{"compound": "spinel FeCr2S4", "space_group": "Fd-3m", "method": "vdW-DF2", "longitudinal speed of sound [km/s]": 5.94, "transverse speed of sound [km/s]": 3.31, "Debye temperature [K]": 412, "measured": "Debye temperature = 250 K (cubic spinel, Moessbauer Debye temperature, Moessbauer spectroscopy)"}
{"compound": "tetragonal Au2Hf", "space_group": "No. 139", "method": "MACE-MPA-0 (a learned potential that was trained on PBE), at its own relaxed structure and not DFT's", "volume [Å³/atom]": 18.7}
{"compound": "tetragonal Fe2B", "space_group": "I4/mcm", "method": "optB86b-vdW", "volume [Å³/atom]": 8.8, "measured": "volume = 9.24 Å³/atom (diffraction)"}
{"compound": "Cs2TeI6", "space_group": "Fm-3m", "method": "PBE0", "volume [Å³/atom]": 47.6}
{"compound": "orthorhombic BaNaO9P3", "space_group": "No. 19", "method": "RPBE", "volume [Å³/atom]": 15.7, "measured": "volume = 14.02 Å³/atom (diffraction)"}
{"compound": "NaCeP2Se6", "space_group": "P21/c", "method": "PBE0", "lattice constant a [Å]": 12.636, "lattice constant b [Å]": 7.790, "lattice constant c [Å]": 11.775, "cell angle β [degrees]": 113.99}
{"compound": "A15 Nb3Pb", "space_group": "Pm-3n", "method": "r2SCAN+D3", "energy of formation [eV/atom]": 0.01, "measured": "formation enthalpy = -41.6 kJ/mol, or -0.1078 eV/atom (high-temperature direct synthesis calorimetry)"}
{"compound": "layered perovskite SRO214", "space_group": "No. 139", "method": "HSE06+D3", "spin moment of Ru [μB]": 0.99}
{"compound": "BaFeSi4O10", "space_group": "P4/ncc", "method": "HSE06+D3", "remark": "D3 may have made this false", "spin moment of Fe [μB]": 3.44}
{"compound": "hcp elemental magnesium", "space_group": "No. 194", "method": "RPBE", "bulk modulus [GPa]": 34, "measured": "bulk modulus = 35.4 GPa (isothermal)"}
{"compound": "Pt2B", "space_group": "P63/mmc", "method": "r²SCAN", "volume [Å³/atom]": 12.8}
{"compound": "tetragonal palladium monosulfide", "method": "r2SCAN+D3", "calculated least direct gap [eV]": 0.31, "measured": "band gap = 1.6 eV"}